Computed values

rSCAN run on MnTl2F5 in #123 finished: largest local magnetic moment (spin contribution) = 3.722 μ_B
GGA-PBEsol run on weberite-type NbGd3O7 in #20, applied [010]–[100] shear of +3% finished: largest local magnetic moment (spin contribution) = 6.779 μ_B, strain energy per atom = 2.592 meV atom⁻¹, τ = 2.024 GPa
GGA-PBEsol run on VCs2F2I4 in #139 finished: largest local magnetic moment (spin contribution) = 0.960 μ_B
GGA-PBEsol run on SnPu3 in #99, under biaxial strain of +1.5% in the (100) plane (remark: doubtful: the result may have an error that comes from the set-up or the analysis) finished: largest local magnetic moment (spin contribution) = 5.058 μ_B
LDA run on CuSiO3 in Pmma (remark: not the ground state) finished: largest local magnetic moment (spin contribution) = 0.640 μ_B
LDA run on rosiaite-type NiSb2O6 in P-31m, at 6 GPa finished: largest local magnetic moment (spin contribution) = 1.591 μ_B [measured: NiSb2O6 (P42/mnm) at ambient pressure: ordered moment = 1.6 μB (for Ni, 1.5 K, neutron powder diffraction)]
TASK run on β-MnO2 in P42/mnm, -0.75% biaxial strain in the (001) plane finished: largest local magnetic moment (spin contribution) = 2.939 μ_B [measured: unstrained MnO2 (rutile, P42/mnm): ordered moment = 2.34 μB (for Mn, neutron scattering)]
HSE run on GaRuCaBaO6 in #216 (remark: not the ground state) finished: largest local magnetic moment (spin contribution) = 1.789 μ_B
HSE run on MnAgNaTe2 in #8, at a pressure of 1 GPa finished: largest local magnetic moment (spin contribution) = 4.452 μ_B
r²SCAN+SOC run on CuGdO3 in #167 (remark: doubtful) finished: largest local magnetic moment (spin contribution) = 6.739 μ_B, largest single-atom μ_orb (magnitude) = 0.049 μ_B
GGA-PBEsol run on V2Mn2O7 in #15 finished: largest local magnetic moment (spin contribution) = 3.844 μ_B [measured: V2Mn2O7 (alpha, triclinic, P-1): ordered moment = 5.19 μB (single crystal, for Mn, 4 K, single-crystal neutron diffraction refinement)]
CAM-B3LYP run on CuAs2O6 in #2, under uniaxial strain of -1.6% in the [010] direction finished: largest local magnetic moment (spin contribution) = 0.730 μ_B
GGA-PBEsol run on Zn3Pt2Er in #191 finished: largest local magnetic moment (spin contribution) = 2.461 μ_B
r²SCAN run on Cu3SrSi4O12 in #204 finished: largest local magnetic moment (spin contribution) = 0.667 μ_B, transverse wave speed c_T in a polycrystalline solid = 5.638 km s⁻¹, Debye temperature derived from elastic moduli = 908.8 K
PBEsol+U+SOC run on NpBr3 in #176, under biaxial strain of +0.8% in the (0001) plane finished: largest local magnetic moment (spin contribution) = 3.690 μ_B, largest single-atom μ_orb (magnitude) = 2.671 μ_B
HSE run on CrMn2ZnO6 in #146 finished: largest local magnetic moment (spin contribution) = 3.559 μ_B
TASK run on TiMgInCl6 in #149 finished: largest local magnetic moment (spin contribution) = 0.871 μ_B
GAM run on AgNi2IO6 in R3, +1% biaxial strain in the (0001) plane (remark: not the ground state) finished: largest local magnetic moment (spin contribution) = 1.550 μ_B
BEEF-vdW run on AgCoY2O6 in #148, keeping the Y2CoCuO6 lattice (remark: doubtful) finished: largest local magnetic moment (spin contribution) = 0.715 μ_B
HSE run on Zn3Cr3O8 in #166, keeping the Mo3Zn3O8 lattice finished: largest local magnetic moment (spin contribution) = 2.701 μ_B
HSE run on V3IrGaTe8 in R3m finished: largest local magnetic moment (spin contribution) = 1.181 μ_B
r²SCAN+rVV10+SOC run on MnS2 in R-3m finished: largest local magnetic moment (spin contribution) = 3.151 μ_B, largest single-atom μ_orb (magnitude) = 0.001 μ_B [measured: MnS2 (pyrite, Pa-3): ordered moment = 5 μB (for Mn)]
HSE run on NiBiO3 in #74 finished: largest local magnetic moment (spin contribution) = 1.225 μ_B [measured: NiBiO3 (P-1): ordered moment = 1.76 μB (for Ni, 5 K, neutron powder diffraction)]
LDA run on Ni2FePt2Si2 in #12, 120° spiral spin structure finished: largest local magnetic moment (spin contribution) = 1.297 μ_B
GGA-PBEsol run on VCrRbCl6 in #163 finished: largest local magnetic moment (spin contribution) = 3.120 μ_B, energy relative to the ordered P312 structure = -0.007 meV atom⁻¹
PBEsol+SOC run on IrCs4S4 in #12, under uniaxial strain of +3% in the [100] direction (remark: not the ground state) finished: largest local magnetic moment (spin contribution) = 1.220 μ_B, largest single-atom μ_orb (magnitude) = 0.310 μ_B
LDA run on ZrMnO3 in #161, +1.5% (0001) biaxial strain, out-of-plane dimension fixed finished: largest local magnetic moment (spin contribution) = 4.673 μ_B
r²SCAN run on RuAg3F7 in #8 finished: largest local magnetic moment (spin contribution) = 1.517 μ_B
r²SCAN+rVV10 run on Mn6S4SeTe in #8 (remark: not the ground state) finished: largest local magnetic moment (spin contribution) = 4.522 μ_B
LDA run on C14H12CoN2O10 in #2 finished: largest local magnetic moment (spin contribution) = 2.557 μ_B
HSE06+D3(BJ) run on C36H22Br3N10 in #2 finished: largest local magnetic moment (spin contribution) = 0.089 μ_B
GGA-PBEsol run on H4CrO2Cl2 in #12, 120° spiral spin structure finished: largest local magnetic moment (spin contribution) = 3.600 μ_B, ΔE relative to the FM-initialised state = -15.22 meV per Cr atom